Calculated properties

formula, space group, case, measured, theory, remark, result
Ge3Sn3N8, R-3m, under biaxial strain of +1% in the (11-20) plane, -, DFT (PBEsol), -, orientationally averaged effective hole mass (harmonic average) 0.696 m0; E_strain 2.936 meV/atom; average in-plane stress (tensile positive) 4.281 GPa
GeInSbTe4, I-4m2, -, -, DFT (LDA), -, heat of formation -0.04 eV atom⁻¹
Zr3Si3N8, P-6, -, -, hybrid DFT (HSE06), -, calculated E_g^dir 3.242 eV
LaAlO3, Imma, at 2 GPa, -, DFT (PBEsol), -, longest Al–X distance (X = first-shell neighbor) 1.893 Å; ΔV/V -0.990 %
Co2NiSi6, I4/mmm, -, -, DFT (PBE), -, DOS within ~0.2 eV of E_F 0.256 states/eV per atom
PbNiCl4, C2/m, -1.5% biaxial strain in the (100) plane, -, DFT (PBE), -, highest spin magnetic moment among all atomic sites 1.472 μB
Hf2ZrRuN4, Pmmm, -1.6% biaxial strain in the (001) plane, -, PET-MAD-S 1.6 (machine-learned potential), -, V/N 11.1 Å^3/atom
TaSb2, C2/m, -, -, SevenNet-l3i5 (machine-learned potential), -, V/N 23.1 Å^3/atom
HfZrO4, P4/mmm, at 2 GPa, -, DFT (PBE), doubtful, m_e* 0.86 m0
BaSe3, P-421m, +1.5% biaxial strain in the (001) plane, "unstrained BaSe3 (P-421m): band gap 1.6 eV (powder, optical absorption edge)", mBJ, -, calculated band gap 1.62 eV
HfZr2TiSi4, Pmm2, -, -, PET-OMat-S (machine-learned potential), without LO-TO splitting, highest-frequency Γ mode without LO–TO splitting 370 1/cm
ZnCdSe2, R3m, -, -, SevenNet-0 (machine-learned potential), -, V/N 26.7 Å^3/atom